Computed values

| formula | symmetry | system | theory | remark | result | measured |
|---|---|---|---|---|---|---|
| MgIn₂Po₄ | I-42m | - | HISS | - | electron effective mass m* 0.07 m0 | - |
| zinc cadmium tin oxide ZnCdSn₂O₆ | R3 | - | DFT-HSE06 | - | E_form -1.50 eV per atom | - |
| LaCu2O4 | I41/a | neutral He interstitial, 28-atom cell | DFT-HSE06 | doubtful: the cells may differ in a second way, such as a distortion that only some of them made, so their differences needn't come from the stated change | largest on-site spin moment 0.700 μ_B | - |
| lanthanum gold germanide LaAuGe | P-6m2 | (11-20)-oriented surface, 4.4 Å thick film | DFT-PBEsol | - | workfunction 3.79 eV | - |
| cobalt zirconium silicide Co₂Zr₃Si₄ | C2/m | - | SevenNet-0 (machine-learned potential) | - | E_form -0.87 eV per atom | - |
| Pb₂Cd₂Sn₄Te₃S₅ | Cm | - | DFT (LDA) | - | theoretical energy band gap 0.00 eV | - |
| Ba₃Sb₂P | P-62m | tin-for-antimony substitution, doped with 8.33% tin | DFT-HSE06 | doubtful | theoretical widest band gap in the vicinity of the Fermi level 0.435 eV; theoretical energy of the lowest unoccupied state relative to the highest occupied state 0.435 eV | - |
| intermetallic HfZr₅Ru₄ | P4/mmm | - | DFT-HSE06 | - | theoretical energy band gap 0.00 eV | - |
| intermetallic LaCu₅ | F-43m | neutral hydrogen at an interstitial site, La-rich limit, 24-atom supercell | DFT-r2SCAN | - | E_form -0.07 eV | - |
| intermetallic CoPt₅(010) slab | Cmmm | 17.4 Å thick film | DFT-PBEsol | - | surface energy γ 2.11 J/m^2 | - |
| nickel zirconium germanide Ni₂ZrGe₂ | P4/nmm | (100)-oriented surface, 5.7 Å thick film | TM | - | workfunction 4.30 eV | - |
| tetragonal YC₂ | I4/mmm | silicon-for-carbon substitution, 1/16 substitution | SCAN+rVV10 | - | DOS within ~0.4 eV of EF 0.256 states/eV per atom | - |
| AgSe2NbO7 | Cmcm | S substituting for Se, 1 in 8 | HSE06+D3(BJ) | - | theoretical widest band gap in the vicinity of the Fermi level 3.060 eV; theoretical energy of the lowest unoccupied state relative to the highest occupied state 3.060 eV | undoped AgSe2NbO7 (Cmcm): band gap 3.12 eV (powder, 295 K, diffuse reflectance) |
| intermetallic ScZr₃Zn₈ | P3m1 | magnesium-for-zirconium substitution (next to 12 Zn and 4 Zr), 1/9 substitution | PET-OMAD-S (machine-learned potential) | - | substitution energy E_sub 0.44 eV | - |
| Al₅N₃As₂ | C2 | - | DFT-r2SCAN | - | direction-averaged hole mass mh (harmonic mean) 1.393 m0 | - |
| Sn₂Si₅GeC₂ | Cm | - | DFT-r2SCAN | - | E_form 0.35 eV per atom | - |
| rubidium chromium tin selenide RbCrSnSe₄ | Pm | gallium-for-tin substitution, 1/4 substitution | PBEsol+DMFT | - | maximum PM-phase persistent d-shell moment 3.223 μ_B; largest instantaneous d-shell magnetic moment 3.438 μ_B | - |
| Mg2InCr3S8 | R-3m | Cl substituting for S (next to 3 Cr and 1 Mg), 1 in 16 | DFT-r2SCAN | not the ground state | a-axis length 7.319 angstrom; cell length c 18.12 angstrom; mean dopant–neighbour distance over the 4 closest atoms 2.642 angstrom; volume change per atom 1.371 % | - |
| Au2Cu3 | P4/m | Pt substituting for Au, 1 in 12 | DFT-HSE06 | - | DOS within ~0.4 eV of EF 0.211 states/eV per atom | - |
| intermetallic TbGa₆ | P4/nbm | silicon-for-gallium substitution (5-fold site), 1/24 substitution | DFT-PBEsol | - | substitution energy E_sub 0.18 eV | - |
| intermetallic Ti₅In₃ | Cmmm | neutral indium vacancy (next to 2 In and 10 Ti), In-rich limit, 32-atom supercell | MACE-MPA-0 (machine-learned potential) | - | E_form 2.55 eV | - |
| ZnC₄H₂O₄ | C2/c | phosphorus-for-carbon substitution (next to 1 H), doped with 6.25% phosphorus | GW (G0W0@r²SCAN) | doubtful | theoretical widest band gap in the vicinity of the Fermi level 3.663 eV | - |
| intermetallic SrYZn₂Ga₂ | C2/m | - | BLYP | - | DOS within ~0.4 eV of EF 0.394 states/eV per atom | - |
| intermetallic VZn₂CdGa₃ | C2/m | - | HSEsol | - | θD from elastic constants 370.8 K | - |
| Ca2Pd2Cu | - | (100) film, about 7 Å thick (on the ordered crystal's own axes), with Mg for the outermost Ca | DFT-HSE06 | - | theoretical energy band gap 0.00 eV | - |
| Sr₃Si₂As₄(001) slab | C2/c | 12.4 Å thick film | DFT-r2SCAN | - | avg. NN distance rNN 2.596 angstrom; film thickness (nucleus to nucleus) 9.666 angstrom; shortest interatomic distance 2.264 angstrom | - |
| RuGeSi(001) slab | P4/nmm | 10.7 Å thick film | DFT (LDA) | doubtful | DOS within ~0.2 eV of EF 0.328 states/eV per atom | - |
| intermetallic SrMg₅ | P6/mmm | - | DFT-r2SCAN | - | a-axis length 6.191 angstrom; cell length c 5.036 angstrom | - |
| barium yttrium zinc germanide BaYZn₂Ge₂ | - | film with its surfaces parallel to the (11-20) planes, ca. 8 Å thick, in the ordered crystal's own setting, outermost Zn sites occupied by Li | DFT-HSE06 | - | theoretical energy band gap 0.00 eV | - |
| AgAlSiSe₄ | I-4 | - | WC | - | direction-averaged hole mass mh (harmonic mean) 0.840 m0 | - |
| BaSr2Mg | C2/m | Ag substituting for Mg, 1 in 8 | DFT-PBEsol | - | substitution energy E_sub -0.20 eV | - |
| intermetallic CaPtPdIn | F-43m | - | DFT-HSE06 | - | DOS within ~0.4 eV of EF 0.382 states/eV per atom | - |